First-principles data

Calculations on BeGeAs₂ in R3m with DFT (r2SCAN) (remark: doubtful: it includes the strain energy of another functional's geometry) yield an E_f of -0.19 eV per atom. Calculations on lithium at the iron position (Li_{Fe}) in Cu₂FeGeS₄ in Fmm2 (1 in 4) with DFT (PBE) yield a ΔE_sub of -1.66 eV. With DFT (PBE), we obtain for Mg₅Cd (010) in C2/m (9.5 Å film) an electronic DOS in a window of about ±0.2 eV centered on the Fermi energy of 0.453 states/eV per atom. Calculations on platinum at the iron position (Pt_{Fe}) in FeCo₃ in P6̄m2 (1 in 9) with DFT (PBEsol) yield a unit cell dimension a of 2.471 Å, a c of 8.078 Å, a mean dopant–neighbour distance over the 12 closest atoms of 2.525 Å and a volume change per atom of 1.540 %. With DFT (PBEsol), we obtain for a neutral phosphorus-on-antimony antisite defect (P_{Sb}) in In₄SbP₃ in P4̄3m (32-atom cell) a theoretical electronic gap between occupied and empty levels of 0.015 eV. With DFT (PBEsol), we obtain for the (110) surface of MnCoSn2 in Fm-3m (4.4 Å film) (remark: not the ground state) an average nearest-neighbor distance ⟨dNN⟩ of 2.705 Å, a film thickness (nucleus to nucleus) of 2.809 Å and a shortest nearest-neighbor distance of 2.681 Å. With GFN1-xTB (tight binding), we obtain for the neutral silicon vacancy (V_{Si}) (site 2 of 11) in Si₁₁C in Cm (36-atom cell) an electronic DOS in a window of about ±0.4 eV centered on the Fermi energy of 0.195 states/eV per atom. Calculations on Bi substituting for W (next to 3 S and 3 Te) in WMoS3Te in P3m1 (1 in 6) with SevenNet-0+D3(BJ) (machine-learned potential) yield a ΔE_sub of 2.73 eV. Experimentally, bulk Y2O3 (Ia-3) has a band gap of 5.6 eV (approximate). With HSE06@PBE, we obtain for the (0001) surface of Y2O3 in R-3c (7.6 Å film) a theoretical VBM–CBM gap of 4.11 eV. Calculations on Sr₂MgB₂S₆ (100) in C2/m (9.7 Å film) with HSE06@PBE yield a theoretical VBM–CBM gap of 2.71 eV. With DFT (PBE), we obtain for indium at the lead position (In_{Pb}) in MoPb₂ in P3₁12 (1 in 18) (remark: doubtful: it includes the strain energy of another functional's geometry) a ΔE_sub of -0.71 eV. Calculations on In₅P₄As (100) in I4̄m2 (4.2 Å film) with revPBE+D3(BJ) yield an ionization energy of 5.23 eV. Calculations on a two-dimensional (2D) nanosheet of CaH₂O₂ in P3̄m1 (1 layer) with PBEsol+D3(BJ) yield an ionization energy of 4.86 eV. In the lab, Fe2As (P4/nmm) shows an ordered moment of 1.28 μB (for Fe, neutron diffraction). With DFT (PBEsol), we obtain for Fe₂As in P4/nmm an electronic DOS in a window of about ±0.2 eV centered on the Fermi energy of 0.996 states/eV per atom, a spin polarization around the Fermi energy of -73.97 % and a highest spin magnetic moment among all atomic sites of 2.176 Bohr magnetons. Calculations on a two-dimensional (2D) nanosheet of orthorhombic GeS (4 layers) with rev-vdW-DF2 (remark: doubtful) yield a hole eff. mass (directional harmonic avg.) of 2.248 m_e. Calculations on Cd₂ZnSe₃ (100) in I4̄m2 (4.3 Å film) with TPSS (remark: doubtful: it includes the strain energy of another functional's geometry) yield a surface energy per unit area of 0.21 J/m^2. Calculations on boron at the carbon position (B_{C}) in lithium-intercalated graphite (LiC₆) (2.78% B) with r2SCAN+D3(BJ) yield an electronic DOS in a window of about ±0.4 eV centered on the Fermi energy of 0.152 states/eV per atom. Calculations on the (100) surface of Li4NiPdAs4 in C2/m (6.3 Å film) with DFT (PBEsol) yield an electronic DOS in a window of about ±0.2 eV centered on the Fermi energy of 0.206 states/eV per atom. With DFT (r2SCAN), we obtain for BaCaZrHfO6 in F-43m (remark: doubtful: it includes the strain energy of another functional's geometry) an excess enthalpy over a mechanical mixture of Fm3̄m Ba₂ZrHfO₆ and Fm3̄m Ca₂ZrHfO₆ of 8.180 meV/atom. With DFT (PBEsol), we obtain for a (100)-oriented film of TiSi (about 7 Å thick) a work function φ of 3.97 eV. Calculations on a neutral As vacancy (next to 1 Al and 3 Ga) in Ga2AlAs3 in Cm (30-atom cell) with DFT (PBEsol) yield an average outward movement of the atoms coordinating the defect site of -0.281 Å and a largest host-atom relaxation distance of 0.393 Å. With PET-OMat-S (machine-learned potential), we obtain for Hf₂TiVN₄ in Cmmm a bulk modulus of 246 GPa. Calculations on β-Y₂Si₂O₇ in C2/m with GW (G0W0@PBE) yield a theoretical VBM–CBM gap of 7.00 eV. With revPBE, we obtain for RhPt (110) in P4/mmm (5.8 Å film) a work function φ of 5.21 eV. Calculations on HfNbTi2O8 in P422 with MACE-MPA-0 (machine-learned potential) yield an E_f of -3.11 eV per atom. With DFT (r2SCAN), we obtain for TiRu₂Al in P4/mmm a V/N of 13.9 Å³/atom. Calculations on a two-dimensional (2D) nanosheet of P-AuBr (2 layers) with r2SCAN+D3(BJ) yield an average spacing between adjacent layers of 6.314 Å. With DFT (r2SCAN), we obtain for a neutral Li interstitial in Ge2Si5C in I-4 (32-atom cell, from the pure elements) a formation energy of 0.57 eV. Calculations on V₂Al₅ (100) in P4/mbm (4.5 Å film) with DFT (PBEsol) yield a work function φ of 4.21 eV. Calculations on a two-dimensional (2D) nanosheet of Hf₃ZrSe₆S₂ with DFT (r2SCAN) yield an E_f of -1.62 eV per atom. Calculations on Na2TaNbO6 in R3 with DFT (PBEsol) yield an E_f of -2.73 eV per atom. Calculations on the neutral aluminum vacancy (V_{Al}) (site 1 of 4) in InGa₃Al₂P₂As₄ in P1 (24-atom cell) with DFT (r2SCAN) (remark: doubtful: the moment doesn't fit the electron count, so bands are partly filled on this k-mesh) yield a M_tot per cell of 0.711 Bohr magnetons and a highest spin magnetic moment among all atomic sites of 0.120 Bohr magnetons.